Calculated properties

crystal & space group & case & experiment & functional & remark & result \\
\hline
In2Ga2PAs3 & R3m & neutral As vacancy (next to 4 Ga), 32-atom cell & - & PBEsol & doubtful & net spin magnetic moment per cell 0.215 Bohr magnetons; largest single-site spin moment (m_max) 0.018 Bohr magnetons \\
NbSSe & R3m & - & - & r2SCAN & doubtful & electronic DOS in a window of about ±0.4 eV centered on the Fermi energy 0.676 states/eV per atom \\
tetragonal SrTiO3 & I4/mcm & - & band gap = 3.26 eV (perovskite, single crystal, 3 K, optical absorption) & PBEsol & - & theoretical electronic band gap 1.9 eV \\
TiNbN2 & I4_1/amd & - & - & PBEsol & - & electronic DOS in a window of about ±0.2 eV centered on the Fermi energy 0.438 states/eV per atom \\